Computed values

[r²SCAN+D4] fcc Au: cell volume per atom = 17.3 Å³/atom [measured: volume = 16.88 Å³/atom (293 K, diffraction)]
[revTPSS] Sc₅Ge₃ (space group P6₃/mcm, hexagonal): cell volume per atom = 19.8 Å³/atom
[r²SCAN0] Ba3V2O8 (space group R-3m): cell volume per atom = 15.7 Å³/atom [measured: volume = 15.88 Å³/atom (diffraction)]
[HSEsol] Th3P4-type La₃Te₄: cell volume per atom = 31.1 Å³/atom [measured: volume = 31.79 Å³/atom (diffraction)]
[PET-OMATPES (a learned potential that was trained on r²SCAN), at its own relaxed structure and not DFT's] C15 Al₂Ca: cell volume per atom = 21.2 Å³/atom [measured: volume = 21.49 Å³/atom (diffraction)]
[PBE] tetragonal VEuO₄ (space group I4₁/amd, tetragonal): cell volume per atom = 14.4 Å³/atom
[HSE06] orthorhombic As₂O₅: cell volume per atom = 12.2 Å³/atom [measured: volume = 12.07 Å³/atom (diffraction)]
[HSEsol] L21 SnMnNi₂: cell volume per atom = 13.4 Å³/atom [measured: volume = 13.91 Å³/atom (diffraction)]